[hybrid DFT (HSE06)] Cd2Zn2STe3 (No. 156): calculated bandgap = 0.9 eV
[hybrid DFT (HSE06)] VWSe2Te2 (No. 156) (remark: doubtful): calculated bandgap = 0.3 eV
[hybrid DFT (HSE06)] rock-salt quicklime (No. 225), under uniaxial strain of +1.6% in the [110] direction: calculated bandgap = 5.3 eV [experiment: unstrained CaO (Fm-3m): band gap 7.0 eV]
[PBEsol+D4] RbKMgH4 (No. 107), at 5 gigapascals: calculated bandgap = 3.5 eV
[DFT (LDA)] Sr3Lu4O9 (No. 155): calculated bandgap = 3.0 eV
[DFT-PBEsol] cobalt monogermanide (CoGe) (No. 62), (010) plane strained biaxially by -2%: calculated bandgap = 0.0 eV [experiment: unstrained CoGe (P213): band gap 0 eV (metallic, no gap)]
[DFT-PBEsol] Au4Al2Sn3BiSb2 (No. 121): calculated bandgap = 0.0 eV
[HSE06+D3(BJ)] HfZrS4 (No. 164), (0001) plane strained biaxially by +1.5%: calculated bandgap = 1.8 eV